Relaxed structures from a DFT study of Li on Mo's site in MoTe2 (P63/mmc)

They can include metastable forms and reference structures, such as a clean host or a free molecule. Learned potentials proposed many of the starting structures, and made any amorphous part.

A periodic cell (LiMo17Te36, net moment 1 μB), relaxed in HSE06 with forces of up to 0.11 eV/Å left:
54
Lattice="10.6266 0 0 5.3133 9.2029 0 0 0 14.1809" pbc="T T T"
Te 5.319 0.987 1.653
Te 10.546 4.249 1.723
Te 8.916 7.194 1.699
Te 12.357 7.186 1.668
Te 1.834 0.889 1.766
Te 3.449 4.058 1.838
Te 7.086 4.099 1.771
Te 5.319 7.134 1.79
Te 8.955 1.067 2.051
Mo 3.65 1.911 3.541
Mo 6.897 2.04 3.542
Li 11.032 2.322 3.545
Mo 5.303 5.075 3.542
Mo 8.792 5.255 3.543
Mo 12.312 5.259 3.541
Mo 14.058 8.012 3.543
Mo 7.205 8.053 3.54
Mo 10.669 8.208 3.542
Te 8.95 1.067 5.035
Te 3.448 4.057 5.244
Te 1.839 0.887 5.319
Te 7.085 4.099 5.313
Te 5.321 7.133 5.293
Te 5.318 0.985 5.429
Te 10.545 4.249 5.362
Te 8.915 7.194 5.385
Te 12.356 7.182 5.415
Te 3.534 2.041 8.86
Te 7.081 2.04 8.861
Te 10.62 2.041 8.86
Te 5.301 5.105 8.858
Te 8.843 5.109 8.861
Te 12.39 5.107 8.858
Te 7.074 8.171 8.86
Te 10.619 8.177 8.87
Te 14.165 8.179 8.86
Mo 1.768 1.019 10.632
Mo 5.31 1.027 10.633
Mo 8.856 1.023 10.632
Mo 3.535 4.087 10.633
Mo 7.077 4.089 10.632
Mo 10.621 4.091 10.632
Mo 5.308 7.153 10.633
Mo 8.847 7.154 10.632
Mo 12.399 7.154 10.632
Te 3.532 2.04 12.406
Te 7.083 2.04 12.403
Te 10.62 2.04 12.404
Te 5.302 5.104 12.406
Te 8.842 5.108 12.402
Te 12.39 5.107 12.405
Te 7.075 8.171 12.404
Te 10.62 8.174 12.394
Te 14.164 8.178 12.403

A periodic cell (LiMo17Te36, charge +1), relaxed in DD-RSH-CAM:
54
Lattice="10.6266 0 0 5.3133 9.2029 0 0 0 14.1809" pbc="T T T"
Te 8.905 7.192 1.641
Te 5.354 1.007 1.722
Te 10.502 4.293 1.748
Te 5.308 7.121 1.743
Te 12.395 7.211 1.725
Te 1.857 0.823 1.776
Te 3.452 4.047 1.845
Te 7.066 4.093 1.752
Te 9.044 1.121 1.942
Mo 3.595 1.898 3.545
Mo 7.035 2.088 3.549
Li 11.022 2.325 3.542
Mo 5.322 5.109 3.546
Mo 12.286 5.239 3.548
Mo 8.699 5.311 3.548
Mo 7.168 7.938 3.543
Mo 14.188 8.098 3.544
Mo 10.638 8.198 3.546
Te 9.048 1.116 5.151
Te 3.454 4.045 5.247
Te 1.864 0.817 5.321
Te 7.067 4.095 5.344
Te 10.502 4.285 5.337
Te 5.308 7.122 5.345
Te 5.351 1.004 5.371
Te 12.398 7.211 5.365
Te 8.901 7.197 5.45
Te 3.524 2.029 8.85
Te 12.38 5.1 8.85
Te 7.073 2.034 8.854
Te 10.613 2.035 8.854
Te 5.287 5.094 8.856
Te 8.834 5.102 8.858
Te 7.066 8.163 8.859
Te 10.617 8.173 8.864
Te 14.156 8.172 8.853
Mo 1.76 1.013 10.629
Mo 5.304 1.024 10.628
Mo 8.849 1.018 10.629
Mo 3.521 4.076 10.629
Mo 7.067 4.08 10.63
Mo 10.614 4.086 10.629
Mo 5.298 7.146 10.629
Mo 8.842 7.15 10.629
Mo 12.395 7.147 10.63
Te 3.525 2.03 12.408
Te 7.074 2.033 12.405
Te 10.613 2.035 12.404
Te 5.287 5.094 12.403
Te 8.833 5.102 12.4
Te 12.379 5.101 12.408
Te 7.066 8.164 12.402
Te 10.618 8.172 12.395
Te 14.156 8.172 12.404

A periodic cell (LiMo17Te36, net moment 1 μB), relaxed in DD-RSH-CAM with forces of up to 0.17 eV/Å left:
54
Lattice="10.6266 0 0 5.3133 9.2029 0 0 0 14.1809" pbc="T T T"
Te 8.896 7.194 1.647
Te 5.318 0.988 1.685
Te 10.517 4.264 1.732
Te 12.363 7.199 1.689
Te 1.835 0.848 1.759
Te 3.453 4.047 1.848
Te 7.08 4.092 1.765
Te 5.301 7.127 1.755
Te 9.021 1.099 1.992
Mo 3.606 1.896 3.54
Mo 6.963 2.035 3.541
Li 11.087 2.354 3.54
Mo 5.318 5.104 3.541
Mo 8.753 5.299 3.542
Mo 12.294 5.261 3.54
Mo 7.176 7.963 3.54
Mo 14.114 8.057 3.54
Mo 10.629 8.198 3.541
Te 9.02 1.098 5.089
Te 3.453 4.046 5.232
Te 1.837 0.845 5.322
Te 7.08 4.092 5.316
Te 10.517 4.261 5.347
Te 5.3 7.127 5.325
Te 5.318 0.986 5.395
Te 8.896 7.194 5.434
Te 12.365 7.198 5.392
Te 3.532 2.038 8.855
Te 7.081 2.038 8.859
Te 10.62 2.042 8.858
Te 5.296 5.101 8.857
Te 8.84 5.108 8.86
Te 12.388 5.106 8.853
Te 7.071 8.17 8.86
Te 10.62 8.178 8.868
Te 14.164 8.179 8.857
Mo 1.768 1.019 10.633
Mo 5.31 1.029 10.634
Mo 8.857 1.024 10.633
Mo 3.531 4.084 10.634
Mo 7.075 4.087 10.634
Mo 10.621 4.093 10.634
Mo 5.306 7.151 10.634
Mo 8.846 7.155 10.634
Mo 12.401 7.153 10.633
Te 3.532 2.038 12.414
Te 7.082 2.038 12.41
Te 10.621 2.041 12.409
Te 5.297 5.1 12.41
Te 8.839 5.107 12.407
Te 12.388 5.106 12.413
Te 7.071 8.17 12.408
Te 10.622 8.175 12.4
Te 14.163 8.178 12.409

A periodic cell (LiMo17Te36, charge -1, net moment 2 μB), relaxed in DD-RSH-CAM with forces of up to 0.13 eV/Å left:
54
Lattice="10.6266 0 0 5.3133 9.2029 0 0 0 14.1809" pbc="T T T"
Te 5.328 0.976 1.648
Te 10.544 4.225 1.727
Te 8.901 7.187 1.703
Te 12.362 7.191 1.669
Te 1.832 0.896 1.754
Te 7.074 4.094 1.772
Te 5.313 7.14 1.775
Te 3.451 4.044 1.861
Te 8.971 1.083 2.01
Mo 3.647 1.875 3.539
Mo 6.921 2.036 3.542
Li 11.067 2.339 3.538
Mo 5.309 5.109 3.54
Mo 8.792 5.253 3.539
Mo 12.293 5.271 3.542
Mo 14.085 8.04 3.54
Mo 7.171 8.067 3.541
Mo 10.668 8.208 3.541
Te 8.97 1.087 5.069
Te 3.451 4.043 5.22
Te 1.83 0.894 5.327
Te 7.075 4.095 5.309
Te 5.313 7.14 5.307
Te 5.322 0.973 5.434
Te 10.546 4.223 5.354
Te 8.901 7.184 5.378
Te 12.363 7.191 5.413
Te 3.532 2.039 8.855
Te 7.08 2.04 8.857
Te 10.62 2.042 8.857
Te 5.298 5.104 8.854
Te 8.843 5.107 8.856
Te 12.388 5.106 8.852
Te 7.073 8.169 8.855
Te 10.618 8.177 8.864
Te 14.164 8.179 8.857
Mo 1.769 1.018 10.633
Mo 5.31 1.028 10.635
Mo 8.856 1.024 10.633
Mo 3.533 4.086 10.634
Mo 7.077 4.09 10.633
Mo 10.621 4.093 10.634
Mo 5.308 7.152 10.634
Mo 8.847 7.153 10.633
Mo 12.399 7.153 10.633
Te 3.531 2.038 12.414
Te 7.083 2.041 12.41
Te 10.62 2.04 12.41
Te 5.299 5.103 12.413
Te 8.841 5.107 12.412
Te 12.388 5.106 12.413
Te 7.075 8.17 12.411
Te 10.619 8.173 12.402
Te 14.163 8.178 12.409

A periodic cell (LiMo17Te36, charge -2, net moment 3 μB), relaxed in DD-RSH-CAM:
54
Lattice="10.6266 0 0 5.3133 9.2029 0 0 0 14.1809" pbc="T T T"
Te 1.82 0.93 1.744
Te 5.328 0.993 1.679
Te 10.588 4.208 1.728
Te 8.889 7.189 1.711
Te 12.372 7.209 1.669
Te 7.101 4.085 1.793
Te 5.314 7.146 1.774
Te 8.89 1.032 1.867
Te 3.465 4.049 1.859
Mo 3.634 1.893 3.541
Mo 6.971 2.005 3.541
Li 10.862 2.229 3.539
Mo 5.32 5.106 3.542
Mo 8.847 5.239 3.542
Mo 12.31 5.294 3.54
Mo 7.16 8.072 3.542
Mo 14.093 8.072 3.541
Mo 10.656 8.218 3.541
Te 8.89 1.033 5.216
Te 3.464 4.049 5.223
Te 1.821 0.929 5.337
Te 7.1 4.085 5.289
Te 5.313 7.146 5.309
Te 5.33 0.991 5.403
Te 10.589 4.21 5.356
Te 8.891 7.188 5.372
Te 12.375 7.207 5.412
Te 8.848 5.11 8.85
Te 12.391 5.108 8.848
Te 7.076 8.174 8.85
Te 3.536 2.041 8.85
Te 7.083 2.041 8.853
Te 10.624 2.044 8.858
Te 5.304 5.106 8.856
Te 10.619 8.178 8.864
Te 14.168 8.181 8.851
Mo 1.777 1.017 10.632
Mo 5.312 1.031 10.634
Mo 8.854 1.022 10.633
Mo 3.535 4.086 10.633
Mo 7.086 4.088 10.633
Mo 10.625 4.102 10.634
Mo 5.313 7.159 10.634
Mo 8.845 7.154 10.634
Mo 12.405 7.154 10.631
Te 3.535 2.04 12.418
Te 7.085 2.04 12.415
Te 10.624 2.043 12.407
Te 5.305 5.104 12.41
Te 8.847 5.109 12.417
Te 12.394 5.109 12.416
Te 7.078 8.175 12.416
Te 10.623 8.174 12.402
Te 14.167 8.179 12.413

A periodic cell (LiMo17Te36, charge -3, net moment 2 μB), relaxed in DD-RSH-CAM:
54
Lattice="10.6266 0 0 5.3133 9.2029 0 0 0 14.1809" pbc="T T T"
Te 1.847 0.968 1.733
Te 5.338 0.987 1.673
Te 10.602 4.176 1.742
Te 8.89 7.179 1.708
Te 12.383 7.194 1.693
Te 8.844 1.015 1.789
Te 7.095 4.084 1.792
Te 5.314 7.182 1.797
Te 3.476 4.051 1.857
Mo 3.669 1.891 3.543
Mo 6.965 1.996 3.542
Li 10.731 2.102 3.544
Mo 5.315 5.124 3.541
Mo 8.831 5.239 3.543
Mo 12.327 5.279 3.543
Mo 7.19 8.121 3.54
Mo 14.078 8.124 3.542
Mo 10.657 8.194 3.541
Te 3.476 4.052 5.23
Te 1.84 0.97 5.337
Te 8.835 1.012 5.314
Te 7.095 4.084 5.289
Te 10.601 4.178 5.344
Te 5.314 7.184 5.285
Te 5.342 0.983 5.411
Te 8.891 7.178 5.373
Te 12.384 7.195 5.39
Te 3.539 2.043 8.843
Te 7.085 2.041 8.843
Te 8.853 5.111 8.842
Te 12.393 5.11 8.84
Te 7.081 8.179 8.841
Te 14.165 8.186 8.838
Te 10.626 2.045 8.865
Te 5.308 5.112 8.865
Te 10.622 8.182 8.868
Mo 1.792 1.012 10.631
Mo 5.315 1.043 10.635
Mo 8.842 1.017 10.631
Mo 3.529 4.084 10.631
Mo 7.098 4.084 10.632
Mo 10.627 4.115 10.633
Mo 5.314 7.177 10.633
Mo 8.84 7.151 10.632
Mo 12.415 7.152 10.63
Te 3.536 2.041 12.424
Te 7.089 2.04 12.425
Te 10.626 2.044 12.398
Te 5.309 5.109 12.399
Te 8.851 5.11 12.421
Te 12.396 5.11 12.42
Te 7.083 8.179 12.424
Te 10.624 8.175 12.396
Te 14.165 8.184 12.421

A periodic cell (LiMo17Te36, charge -4, net moment 1 μB), relaxed in DD-RSH-CAM with forces of up to 0.15 eV/Å left:
54
Lattice="10.6266 0 0 5.3133 9.2029 0 0 0 14.1809" pbc="T T T"
Te 1.822 0.962 1.735
Te 5.326 0.984 1.663
Te 10.601 4.175 1.737
Te 8.892 7.18 1.689
Te 12.367 7.201 1.657
Te 8.854 1.022 1.785
Te 7.095 4.086 1.79
Te 5.311 7.178 1.805
Te 3.457 4.046 1.853
Mo 3.656 1.887 3.536
Mo 6.944 1.98 3.528
Li 10.772 2.141 3.541
Mo 5.302 5.103 3.533
Mo 8.84 5.25 3.534
Mo 12.313 5.302 3.533
Mo 7.207 8.103 3.534
Mo 14.025 8.094 3.536
Mo 10.657 8.195 3.534
Te 3.457 4.048 5.215
Te 1.828 0.961 5.333
Te 8.861 1.027 5.271
Te 7.095 4.083 5.27
Te 10.599 4.177 5.339
Te 5.311 7.177 5.267
Te 5.336 0.983 5.403
Te 8.893 7.178 5.378
Te 12.365 7.196 5.41
Te 3.539 2.042 8.832
Te 7.086 2.039 8.832
Te 8.852 5.112 8.829
Te 12.391 5.109 8.829
Te 7.08 8.177 8.828
Te 14.166 8.189 8.825
Te 10.627 2.045 8.862
Te 5.308 5.112 8.86
Te 10.619 8.182 8.865
Mo 1.798 1.006 10.623
Mo 5.315 1.046 10.63
Mo 8.837 1.014 10.625
Mo 3.524 4.081 10.625
Mo 7.102 4.081 10.624
Mo 10.624 4.124 10.627
Mo 8.833 7.147 10.625
Mo 5.314 7.181 10.626
Mo 12.418 7.15 10.621
Te 3.535 2.04 12.422
Te 7.091 2.038 12.425
Te 10.627 2.044 12.388
Te 5.309 5.109 12.389
Te 8.849 5.111 12.42
Te 12.395 5.111 12.417
Te 7.082 8.179 12.422
Te 10.624 8.173 12.386
Te 14.165 8.186 12.418

A periodic cell (LiMo17Te36, charge -5), relaxed in DD-RSH-CAM:
54
Lattice="10.6266 0 0 5.3133 9.2029 0 0 0 14.1809" pbc="T T T"
Te 5.34 1 1.672
Te 8.894 7.194 1.748
Te 12.403 7.212 1.689
Te 1.813 0.983 1.76
Te 8.848 1.016 1.818
Te 7.119 4.099 1.795
Te 10.624 4.179 1.751
Te 5.337 7.155 1.787
Te 3.49 4.058 1.855
Mo 3.677 1.91 3.545
Mo 6.943 2.021 3.539
Mo 5.332 5.116 3.544
Mo 8.873 5.231 3.543
Mo 12.348 5.296 3.541
Mo 7.157 8.124 3.545
Mo 14.117 8.061 3.55
Mo 10.678 8.221 3.544
Li 10.731 2.13 3.558
Te 3.487 4.062 5.231
Te 1.825 0.982 5.328
Te 8.847 1.009 5.275
Te 7.121 4.097 5.283
Te 10.619 4.173 5.338
Te 5.339 7.151 5.314
Te 8.894 7.195 5.34
Te 5.349 0.998 5.414
Te 12.4 7.203 5.4
Te 7.104 2.043 8.825
Te 3.55 2.053 8.824
Te 8.863 5.123 8.818
Te 12.407 5.115 8.82
Te 7.094 8.177 8.816
Te 14.177 8.194 8.817
Te 10.641 2.057 8.908
Te 5.324 5.12 8.888
Te 10.636 8.188 8.902
Mo 1.848 0.986 10.632
Mo 8.816 1 10.634
Mo 5.324 1.092 10.639
Mo 3.513 4.074 10.634
Mo 7.142 4.071 10.633
Mo 10.633 4.183 10.639
Mo 8.816 7.134 10.634
Mo 12.46 7.13 10.633
Mo 5.326 7.218 10.636
Te 3.546 2.049 12.45
Te 10.642 2.054 12.361
Te 5.326 5.117 12.381
Te 12.413 5.116 12.448
Te 10.638 8.182 12.369
Te 14.176 8.197 12.445
Te 7.105 2.043 12.453
Te 8.855 5.123 12.454
Te 7.1 8.185 12.451

A periodic cell (LiMo17Te36, charge -1), relaxed in DD-RSH-CAM:
54
Lattice="10.6266 0 0 5.3133 9.2029 0 0 0 14.1809" pbc="T T T"
Te 5.337 0.985 1.647
Te 10.523 4.264 1.726
Te 8.907 7.199 1.669
Te 12.373 7.217 1.672
Te 1.844 0.857 1.762
Te 7.063 4.092 1.765
Te 5.308 7.112 1.762
Te 3.422 4.029 1.866
Te 9.013 1.104 2.027
Mo 3.666 1.861 3.54
Mo 6.928 2.04 3.538
Li 11.123 2.374 3.533
Mo 5.295 5.086 3.539
Mo 8.727 5.279 3.539
Mo 12.277 5.301 3.537
Mo 7.157 7.972 3.539
Mo 14.115 8.042 3.54
Mo 10.657 8.222 3.539
Te 9.011 1.104 5.053
Te 3.421 4.029 5.212
Te 1.845 0.856 5.315
Te 7.065 4.093 5.312
Te 10.523 4.257 5.348
Te 5.308 7.111 5.317
Te 5.338 0.984 5.431
Te 8.908 7.196 5.409
Te 12.373 7.215 5.407
Te 3.532 2.037 8.856
Te 7.081 2.039 8.862
Te 10.621 2.043 8.858
Te 5.296 5.101 8.853
Te 8.839 5.107 8.86
Te 12.387 5.106 8.853
Te 7.07 8.168 8.859
Te 10.616 8.177 8.869
Te 14.166 8.18 8.858
Mo 1.767 1.016 10.635
Mo 5.309 1.027 10.638
Mo 8.859 1.025 10.635
Mo 3.531 4.085 10.635
Mo 7.071 4.089 10.635
Mo 10.619 4.094 10.636
Mo 5.306 7.147 10.636
Mo 8.844 7.153 10.635
Mo 12.398 7.153 10.632
Te 3.53 2.038 12.417
Te 7.084 2.04 12.413
Te 10.622 2.042 12.414
Te 5.295 5.1 12.418
Te 8.838 5.107 12.411
Te 12.388 5.108 12.415
Te 7.071 8.168 12.412
Te 10.62 8.172 12.401
Te 14.164 8.178 12.409

A periodic cell (LiMo17Te36, charge -1), relaxed in DD-RSH-CAM with forces of up to 0.14 eV/Å left:
54
Lattice="10.6266 0 0 5.3133 9.2029 0 0 0 14.1809" pbc="T T T"
Te 1.825 0.88 1.748
Te 5.327 0.986 1.67
Te 10.535 4.232 1.712
Te 8.894 7.188 1.688
Te 12.363 7.199 1.682
Te 7.069 4.089 1.77
Te 5.304 7.129 1.766
Te 3.449 4.043 1.859
Te 9.007 1.099 2.019
Mo 3.63 1.871 3.539
Mo 6.94 2.038 3.54
Li 11.105 2.363 3.535
Mo 5.313 5.106 3.54
Mo 8.789 5.255 3.539
Mo 12.275 5.271 3.54
Mo 7.167 8.035 3.54
Mo 14.096 8.047 3.54
Mo 10.655 8.216 3.54
Te 9.005 1.099 5.061
Te 3.449 4.041 5.221
Te 1.827 0.878 5.331
Te 7.07 4.089 5.308
Te 5.304 7.128 5.314
Te 5.326 0.985 5.409
Te 10.536 4.227 5.366
Te 8.896 7.184 5.392
Te 12.364 7.198 5.398
Te 3.532 2.038 8.855
Te 7.081 2.04 8.859
Te 10.62 2.042 8.856
Te 5.296 5.101 8.853
Te 8.84 5.107 8.858
Te 12.387 5.106 8.852
Te 7.071 8.169 8.857
Te 10.619 8.177 8.868
Te 14.165 8.179 8.857
Mo 1.767 1.018 10.634
Mo 5.309 1.027 10.636
Mo 8.857 1.024 10.634
Mo 3.531 4.085 10.634
Mo 7.073 4.089 10.635
Mo 10.62 4.093 10.635
Mo 5.307 7.148 10.634
Mo 8.845 7.153 10.634
Mo 12.399 7.153 10.633
Te 3.531 2.038 12.416
Te 7.083 2.04 12.412
Te 10.621 2.041 12.413
Te 5.295 5.101 12.416
Te 8.839 5.107 12.411
Te 12.388 5.107 12.415
Te 7.072 8.169 12.412
Te 10.62 8.173 12.401
Te 14.164 8.178 12.41

A periodic cell (LiMo17Te36, charge +1, net moment 2 μB), relaxed in DD-RSH-CAM with forces of up to 0.16 eV/Å left:
54
Lattice="10.6266 0 0 5.3133 9.2029 0 0 0 14.1809" pbc="T T T"
Te 8.917 7.202 1.629
Te 5.314 0.981 1.662
Te 12.355 7.189 1.669
Te 1.856 0.851 1.783
Te 7.08 4.098 1.76
Te 10.526 4.269 1.767
Te 5.308 7.135 1.751
Te 3.472 4.053 1.853
Te 8.966 1.073 2.033
Mo 3.631 1.895 3.541
Mo 6.907 2.052 3.542
Li 11.059 2.324 3.544
Mo 5.337 5.12 3.542
Mo 8.739 5.322 3.543
Mo 12.311 5.275 3.544
Mo 7.192 7.948 3.539
Mo 14.101 8.013 3.541
Mo 10.633 8.197 3.542
Te 8.964 1.077 5.053
Te 3.474 4.052 5.232
Te 1.857 0.849 5.3
Te 7.08 4.097 5.324
Te 10.526 4.271 5.319
Te 5.309 7.134 5.331
Te 5.311 0.98 5.42
Te 12.358 7.193 5.417
Te 8.914 7.205 5.454
Te 3.531 2.04 8.857
Te 7.081 2.04 8.859
Te 10.618 2.04 8.854
Te 5.298 5.101 8.853
Te 8.839 5.108 8.863
Te 12.389 5.105 8.855
Te 7.07 8.171 8.862
Te 10.622 8.18 8.867
Te 14.166 8.179 8.855
Mo 1.764 1.023 10.634
Mo 5.311 1.03 10.633
Mo 8.859 1.025 10.632
Mo 3.535 4.087 10.632
Mo 7.073 4.089 10.633
Mo 10.623 4.087 10.63
Mo 5.306 7.148 10.631
Mo 8.851 7.158 10.632
Mo 12.402 7.155 10.63
Te 3.531 2.039 12.409
Te 7.083 2.041 12.408
Te 10.618 2.041 12.409
Te 5.298 5.102 12.411
Te 8.841 5.106 12.402
Te 12.389 5.105 12.407
Te 7.07 8.169 12.401
Te 10.625 8.176 12.397
Te 14.164 8.178 12.405

A periodic cell (LiMo17Te36, charge -2, net moment 1 μB), relaxed in DD-RSH-CAM with forces of up to 0.12 eV/Å left:
54
Lattice="10.6266 0 0 5.3133 9.2029 0 0 0 14.1809" pbc="T T T"
Te 1.828 0.934 1.741
Te 5.325 0.978 1.661
Te 10.584 4.205 1.728
Te 8.887 7.187 1.708
Te 12.364 7.203 1.669
Te 7.099 4.075 1.784
Te 5.308 7.161 1.775
Te 8.881 1.028 1.888
Te 3.471 4.052 1.873
Mo 3.659 1.871 3.541
Mo 6.949 2.003 3.541
Li 10.946 2.265 3.541
Mo 5.34 5.125 3.541
Mo 8.827 5.252 3.541
Mo 12.305 5.309 3.542
Mo 7.171 8.079 3.543
Mo 14.085 8.07 3.541
Mo 10.654 8.206 3.541
Te 8.882 1.03 5.192
Te 3.471 4.052 5.21
Te 1.827 0.934 5.34
Te 7.1 4.075 5.297
Te 5.308 7.16 5.309
Te 5.325 0.976 5.421
Te 10.585 4.206 5.357
Te 8.89 7.184 5.375
Te 12.367 7.202 5.414
Te 3.535 2.042 8.85
Te 8.847 5.108 8.85
Te 12.391 5.106 8.846
Te 7.075 8.174 8.849
Te 7.081 2.04 8.852
Te 10.622 2.043 8.859
Te 5.304 5.107 8.856
Te 10.617 8.178 8.865
Te 14.164 8.181 8.851
Mo 1.777 1.017 10.632
Mo 5.31 1.031 10.635
Mo 8.851 1.021 10.633
Mo 3.534 4.086 10.633
Mo 7.084 4.087 10.633
Mo 10.624 4.101 10.634
Mo 5.31 7.16 10.633
Mo 8.842 7.151 10.633
Mo 12.403 7.152 10.63
Te 3.533 2.041 12.418
Te 7.083 2.039 12.415
Te 10.623 2.042 12.407
Te 5.304 5.105 12.41
Te 8.846 5.108 12.416
Te 12.393 5.107 12.416
Te 7.077 8.175 12.415
Te 10.62 8.172 12.4
Te 14.163 8.179 12.413

A periodic cell (LiMo17Te36, net moment 3 μB), relaxed in DD-RSH-CAM:
54
Lattice="10.6266 0 0 5.3133 9.2029 0 0 0 14.1809" pbc="T T T"
Te 5.32 0.97 1.621
Te 8.917 7.201 1.688
Te 12.357 7.189 1.651
Te 1.849 0.917 1.784
Te 7.084 4.097 1.772
Te 10.567 4.226 1.767
Te 5.322 7.14 1.768
Te 3.479 4.059 1.86
Te 8.887 1.043 2.026
Mo 3.675 1.886 3.541
Mo 6.857 2.038 3.543
Li 10.977 2.274 3.542
Mo 5.331 5.117 3.543
Mo 8.795 5.276 3.542
Mo 12.32 5.286 3.545
Mo 14.081 7.993 3.542
Mo 7.174 8.06 3.542
Mo 10.674 8.214 3.542
Te 8.892 1.052 5.051
Te 3.48 4.057 5.226
Te 1.847 0.916 5.298
Te 7.086 4.096 5.313
Te 10.569 4.227 5.323
Te 5.322 7.14 5.317
Te 8.917 7.198 5.396
Te 12.359 7.192 5.435
Te 5.314 0.967 5.462
Te 3.533 2.042 8.857
Te 7.082 2.042 8.858
Te 10.619 2.04 8.854
Te 5.302 5.105 8.852
Te 8.843 5.107 8.859
Te 12.391 5.106 8.854
Te 7.074 8.172 8.857
Te 10.621 8.18 8.865
Te 14.166 8.18 8.855
Mo 1.766 1.022 10.633
Mo 5.312 1.029 10.634
Mo 8.858 1.025 10.632
Mo 3.539 4.09 10.632
Mo 7.077 4.092 10.632
Mo 10.623 4.089 10.63
Mo 5.309 7.152 10.631
Mo 8.851 7.156 10.631
Mo 12.401 7.156 10.631
Te 3.532 2.041 12.409
Te 7.084 2.043 12.409
Te 10.619 2.041 12.409
Te 5.302 5.105 12.412
Te 8.844 5.106 12.405
Te 12.391 5.105 12.407
Te 7.074 8.17 12.405
Te 10.622 8.175 12.398
Te 14.165 8.179 12.406

A periodic cell (LiMo17Te36, net moment 1 μB), relaxed in DD-RSH-CAM with forces of up to 0.13 eV/Å left:
54
Lattice="10.6266 0 0 5.3133 9.2029 0 0 0 14.1809" pbc="T T T"
Te 5.324 0.988 1.651
Te 10.543 4.251 1.717
Te 8.919 7.192 1.69
Te 12.357 7.188 1.664
Te 1.837 0.886 1.761
Te 3.446 4.06 1.833
Te 7.084 4.099 1.768
Te 5.318 7.136 1.789
Te 8.955 1.067 2.027
Mo 3.647 1.914 3.54
Mo 6.909 2.039 3.544
Li 11.025 2.319 3.54
Mo 5.299 5.073 3.542
Mo 8.79 5.254 3.544
Mo 12.31 5.257 3.541
Mo 14.057 8.022 3.544
Mo 7.213 8.05 3.539
Mo 10.668 8.205 3.543
Te 8.958 1.068 5.058
Te 3.446 4.058 5.249
Te 1.837 0.884 5.32
Te 7.083 4.1 5.319
Te 5.322 7.135 5.295
Te 5.317 0.986 5.434
Te 10.542 4.248 5.365
Te 8.917 7.193 5.395
Te 12.356 7.183 5.42
Te 3.533 2.041 8.856
Te 7.082 2.04 8.856
Te 10.62 2.041 8.856
Te 5.3 5.105 8.854
Te 8.843 5.108 8.857
Te 12.39 5.106 8.854
Te 7.073 8.17 8.856
Te 10.619 8.177 8.867
Te 14.165 8.179 8.855
Mo 1.768 1.019 10.632
Mo 5.311 1.028 10.633
Mo 8.856 1.023 10.631
Mo 3.535 4.087 10.633
Mo 7.076 4.089 10.631
Mo 10.621 4.092 10.633
Mo 5.308 7.153 10.633
Mo 8.847 7.154 10.631
Mo 12.4 7.154 10.632
Te 3.532 2.04 12.411
Te 7.083 2.04 12.408
Te 10.62 2.04 12.408
Te 5.301 5.104 12.411
Te 8.841 5.108 12.406
Te 12.39 5.106 12.409
Te 7.075 8.171 12.408
Te 10.62 8.174 12.398
Te 14.164 8.178 12.408

A periodic cell (LiMo17Te36, charge -1, net moment 2 μB), relaxed in r2SCAN+rVV10:
54
Lattice="10.6266 0 0 5.3133 9.2029 0 0 0 14.1809" pbc="T T T"
Te 5.338 0.987 1.642
Te 1.826 0.898 1.742
Te 10.542 4.215 1.715
Te 8.904 7.187 1.697
Te 12.374 7.194 1.658
Te 3.457 4.042 1.831
Te 7.07 4.096 1.753
Te 5.314 7.136 1.75
Te 8.947 1.077 1.984
Mo 3.648 1.884 3.54
Mo 6.921 2.06 3.544
Li 11.047 2.326 3.539
Mo 5.306 5.104 3.542
Mo 8.785 5.244 3.54
Mo 12.307 5.271 3.542
Mo 14.106 8.036 3.54
Mo 7.163 8.055 3.542
Mo 10.669 8.215 3.541
Te 8.945 1.081 5.097
Te 1.824 0.896 5.34
Te 3.458 4.041 5.251
Te 7.072 4.098 5.331
Te 5.313 7.137 5.332
Te 5.331 0.984 5.44
Te 10.547 4.213 5.369
Te 8.906 7.184 5.385
Te 12.376 7.196 5.424
Te 3.533 2.041 8.836
Te 7.082 2.041 8.836
Te 10.619 2.042 8.835
Te 5.299 5.105 8.832
Te 8.842 5.107 8.838
Te 12.389 5.105 8.833
Te 7.073 8.17 8.837
Te 10.619 8.178 8.85
Te 14.165 8.18 8.835
Mo 1.767 1.018 10.632
Mo 5.31 1.029 10.635
Mo 8.855 1.023 10.632
Mo 3.534 4.087 10.633
Mo 7.074 4.089 10.632
Mo 10.62 4.092 10.634
Mo 5.306 7.152 10.633
Mo 8.844 7.152 10.632
Mo 12.401 7.152 10.632
Te 3.531 2.04 12.432
Te 7.084 2.041 12.43
Te 10.62 2.04 12.43
Te 5.299 5.104 12.434
Te 8.84 5.107 12.428
Te 12.39 5.105 12.431
Te 7.074 8.171 12.428
Te 10.62 8.172 12.416
Te 14.164 8.179 12.429
